Calculated properties

| Formula | Space group | System | Functional | Remark | Result | measured |
|---|---|---|---|---|---|---|
| InRh2Ta2 | I4/mmm | - | vdW-DF-cx | - | DOS within ~0.2 eV of EF 0.717 states/eV per atom | - |
| Cd2Se2SnTe | C2/m | - | r2SCAN | - | density 6.673 g/cm³; mean nearest-neighbour (NN) spacing 2.869 Å; Cd–neighbour distance averaged over the 6 closest atoms 2.952 Å | - |
| K3S2Se2V | Cmm2 | - | PBEsol | - | elastic Debye temperature θD 121.0 K | - |
| A-Gd2O3 | - | ε_biax = -1.2% in the (10-10) plane | HISS | doubtful: the k-points may have missed a band edge, or a crossing of bands | calculated bandgap 6.25 eV | unstrained Gd2O3 (Ia-3): band gap 5.3 eV (approximate) |
| ordered NbSe0.75S0.25 | P-6m2 | pressure: 10 GPa | PET-OMat-S (machine-learned potential) | without LO-TO splitting | highest phonon wavenumber at q = 0 (without LO–TO splitting) 355 cm-1 | - |
| LiTaSe2 | P-6m2 | - | PBEsol | - | electron effective mass m* 0.54 m₀ | - |
| Ag2Au2SbSn | P4mm | - | HSE06 | doubtful: the cell and its end members may not have kept one structure | mixing enthalpy with respect to P4mm Ag4SnSb and P4mm Au4SnSb -48.95 meV per atom | - |
| AlPtSr2 | R3m | +2% axial strain along [11-20] at fixed cross-section | MACE-MPA-0 (machine-learned potential) | - | elastic strain energy 1.945 meV per atom; uniaxial stress (+ tensile, − compressive) 0.909 GPa | - |
| Sr2TeH2 | I4/mmm | - | HSE06 | doubtful: it includes the strain energy of another functional's geometry | E_form -1.13 eV per atom | - |
| C4Si2TaW | P3m1 | - | PBEsol | without LO-TO splitting | highest phonon wavenumber at q = 0 (without LO–TO splitting) 824 cm-1 | - |
| AsIn4NP2 | Cm | - | LDA | - | mean atomic volume 22.8 Å³/atom | - |
| Cd5Se2Te4Zn | P3m1 | - | PBEsol | - | E_form -0.43 eV per atom | - |
| beta-white P | - | pressure: 1.5 GPa | r²SCAN+D3(BJ) | - | mean atomic volume 23.2 Å³/atom | P (P-1) at ambient pressure: volume 26.47 Å³/atom (158 K, diffraction) |
| NiAgCu2 | I-4m2 | - | WC | - | mean atomic volume 12.5 Å³/atom | - |
| ordered Hg0.5Cd0.5S0.5Te0.5 | R3m | - | HSE06 | - | mean atomic volume 30.4 Å³/atom | - |
| BaPbSnO4 | Cmcm | - | PBEsol | - | mean atomic volume 15.6 Å³/atom | - |